Calculated properties

When Ca2RhIrO6 (space group C2/m) is calculated with r²SCAN, the mass loss as O$_{2}$ in the first decomposition step is 1.1 %.
When Ba$_{2}$SnS$_{4}$ (space group #14) is calculated with an estimate of Ce³⁺'s light (r2SCAN+U ΔSCF and a learned potential's force constants), the estimated Ce³⁺ Stokes shift is 0.41 eV and the estimated bandwidth of each component of the Ce³⁺ emission doublet at room temperature is 247 meV.
We ran RPBE on the (0001) CaSn$_{2}$As$_{2}$ surface (space group #166) (remark: relaxed again to a volume 9% larger than its try's) and found that its ΔE_H (RPBE) is 0.99 eV.
When Li2TaO3 (space group Immm) is calculated with r²SCAN, the ΔH$_{f}$ is -2.57 eV atom⁻¹.
When Sr$_{2}$WO$_{5}$ (space group #62) is calculated with HSE, the total magnetic moment per atom is 0.00 μB/atom.
We ran r2SCAN+rVV10 on Sr2CuCrO3S (space group P4/nmm) and found that its V/N is 14.4 A^3/atom.
We ran r²SCAN on Pd$_{6}$PbTe$_{2}$ (space group #107) and found that its shear modulus μ is 29 GPa and its modulus of elasticity is 80 GPa.
We ran r2SCAN+U on trirutile cobalt tantalate and found that its computed smallest valence-to-conduction band separation at the same k-point is 3.17 eV and its computed band gap including spin-orbit coupling is 3.13 eV. As measured, it has a band gap of 3.22 eV (trirutile, powder, UV-Vis diffuse reflectance) and an optical gap of 3.22 eV (taking the gap as direct, at an unstated temperature, by diffuse reflectance, on a powder).
When NaNbO2F2 (space group P21/c) is calculated with r2SCAN+rVV10, the DOS effective mass of electrons m$_{de}$ is 7.50 mₑ, the hole density-of-states effective mass is 13.42 mₑ, the minimum interband spacing to the next-higher band over near-edge electron states is 0.00 eV, the effective electron mass m$_{n}$* in the direction of lowest mass is 1.10 mₑ, the magnitude of the exchange splitting of the conduction band edge is 0.00 eV and the energy separation to the next conduction band at the CBM is 0.05 eV.
We ran RPBE on the (11-20) surface of Mn6Co5Ga (space group P3m1) (slab: large) and found that its ΔE_C (RPBE) is 1.10 eV, its ΔE_O (RPBE) is -1.08 eV and its DFT-RPBE ΔΔE_ads(C − O) is 2.17 eV.
When the (010) AgSn$_{2}$Sb$_{3}$ surface (space group #9) is calculated with r2SCAN+rVV10, the vacuum work function is 4.57 eV.
We ran r2SCAN+rVV10 on Tl$_{2}$ZrI$_{6}$ (space group #148) and found that its crystallographic density D$_{x}$ is 5.78 g/cc, its ΔE vs. competing phases is 17 meV atom⁻¹ and its cohesive energy (E$_{coh}$) is 3.09 eV atom⁻¹.
We ran r²SCAN on CaPb$_{2}$O$_{3}$ (space group #62) and found that its ε$_{∞}$ (r2SCAN) is 5.06.
When the (0001) Y$_{3}$Pd$_{2}$ surface (space group #148) is calculated with r²SCAN (remark: on (0001), C next to Y, H to Pd and Y), the dissociative adsorption barrier of gas-phase CH$_{4}$ (r2SCAN) is 0.543 eV, the energy barrier for CH$_{4}$ dissociation from the molecularly adsorbed state (r²SCAN) is 0.77 eV, the r2SCAN transition-state energy for CH$_{4}$ dissociation is 0.54 eV and the r2SCAN dissociative adsorption energy of CH$_{4}$ (adjacent fragments) is -0.98 eV.
When the (11$\bar{2}$0) Co$_{2}$Al$_{2}$Si surface (space group #164) (treated as non-magnetic) is calculated with r²SCAN, the surface formation energy is 2.06 J/m^2.
We ran r2SCAN+rVV10 on the (001) Cu$_{2}$CdSiSeS$_{3}$ surface (space group #8) and found that its χ (semilocal DFT) is 3.71 eV and its ionization potential (semilocal DFT) is 4.98 eV.
When N incorporated on the O sublattice in Ga$_{2}$Al$_{4}$O$_{8}$(O$_{2}$) (space group #58) is calculated with the study of a defect in DD-RSH-CAM (with r2SCAN's lattice and size correction), the donor ionisation energy E$_{C}$ − E$_{D}$ calculated with DD-RSH-CAM is 5.59 eV, the acceptor charge transition level (CTL) of the defect above E$_{V}$ in DD-RSH-CAM is 5.35 eV and the depth of the deepest CTL from the closest band edge (DD-RSH-CAM functional) is 2.89 eV.
When interstitial Cd in Mg4Te3S (space group Pmm2) is calculated with r2SCAN+rVV10 (remark: with the framework broken), the binding energy for single-Cd insertion is -1.99 eV.
We ran the study of adsorption in HSE06+D4 (starting from r2SCAN+rVV10's structures) on the (110) Sr$_{4}$Bi$_{2}$O surface (space group #107) (remark: at this coverage) and found that its E$_{ads}$(H) from HSE06+D4 is 0.44 eV.
We ran HSEsol on Cs$_{12}$Pb$_{11}$CuBr$_{24}$Cl$_{12}$ (space group #2) and found that its computed VBM–CBM gap is 1.96 eV.
We ran r²SCAN on Ca$_{7}$Al$_{3}$N$_{2}$ (space group #65) and found that its V/N is 23.8 A^3/atom.
When Y$_{3}$SiO (space group #62) is calculated with r²SCAN, the V/N is 20.8 A^3/atom.
We ran r2SCAN+rVV10 on the (021) indium antimonide-IV surface (space group #63) and found that its vacuum work function is 4.43 eV. In the lab, InSb (zincblende, F-43m) shows a work function of 4.8 eV (300 K).
We ran HSE on UMgBa₂O₆ (space group Fm3̄m) and found that its computed smallest valence-to-conduction band separation at the same k-point is 3.95 eV.
When YHfSn (space group #129) is calculated with GGA-PBEsol, the bulk modulus B$_{0}$ is 84 GPa.
We ran GGA-PBEsol on YZr$_{4}$N$_{6}$ (space group #63) and found that its total magnetic moment per atom is 0.00 μB/atom.
We ran DD-r2SCANH with spin-orbit coupling on NbO(AsO$_{4}$) (space group #85) and found that its computed VBM–CBM gap is 5.92 eV.
We ran the study of doping limits (r2SCAN, against HSE06's band edges) on MgCdGe$_{2}$P$_{4}$ (space group #82) and found that its n-type doping limit (E$_{CBM}$ − E$_{F}$) is 0.43 eV and its p-type doping limit relative to the valence band maximum is 0.30 eV.
We ran r²SCAN on A15 Nb$_{3}$Ir and found that its crystallographic density D$_{x}$ is 11.46 g/cc, its ΔE vs. competing phases is -115 meV atom⁻¹, its cohesive energy (E$_{coh}$) is 7.07 eV atom⁻¹ and its DOS at the Fermi level is 0.54 per eV per atom. In experiments on it, the density is 11.52 g/cm³.
When Tm4Zr3O12 (space group P-1) is calculated with HSE (remark: 4f levels left out), the computed VBM–CBM gap is 5.85 eV.
We ran r²SCAN on NaCu$_{2}$NbS$_{4}$ (space group #7) (treated as non-magnetic) and found that its crystallographic density D$_{x}$ is 3.26 g/cc and its cohesive energy (E$_{coh}$) is 4.30 eV atom⁻¹.
When ScVB4 (space group P6/mmm) is calculated with r²SCAN, the ΔH$_{f}$ is -0.88 eV atom⁻¹.